First-principles data

| Formula | Symmetry | System | experiment | Functional | Remark | Conduction band minimum below the vacuum level [eV] |
|---|---|---|---|---|---|---|
| hexagonal ZnPbTe2 | P6_3mc | two-dimensional crystal, 3L | - | r²SCAN+D3(BJ) | doubtful | 4.04 |
| triclinic Sn3Se2S4 | P-1 | two-dimensional crystal, 2L | - | PBE+D3(BJ) | - | 5.23 |
| monoclinic Al5ScN6(010) | C2/m | 13.2 Å slab | - | r²SCAN | - | 3.54 |
| geikielite (magnesium metatitanate) | R-3 | (0001)-oriented surface, 14.0 Å slab | - | r²SCAN | - | 1.63 |
| tetragonal BeLiAs(100) | P4/nmm | 9.4 Å slab | - | AM05 | - | 3.10 |
| monoclinic AlGa2As2Sb(010) | Cm | 6.3 Å slab | - | HSE06@PBE | - | 4.50 |
| orthorhombic GaInN2(010) | Pmc2_1 | 11.7 Å slab | - | PBEsol | - | 4.63 |
| rhombohedral indium(III) oxide(0001) | - | 4.9 Å slab | In2O3 (Ia-3): electron affinity = 4.5 eV | rVV10 | - | 4.64 |
| γ-indium monoselenide | R3m | two-dimensional crystal, 2L | InSe (layered, R3m): electron affinity = 4.45 eV (few layers) | HSE06@PBE | - | 4.38 |
| orthorhombic MoWS4 | Pmma | two-dimensional crystal, 4L | - | PBE+D3(BJ) | - | 4.30 |
| orthorhombic AlAuSe2 | Pmn2_1 | two-dimensional crystal, 3L | - | PBEsol+D3(BJ) | doubtful | 4.72 |
| 1T-hafnium disulphide | P-3m1 | two-dimensional crystal, 2L | - | vdW-DF-cx | - | 5.20 |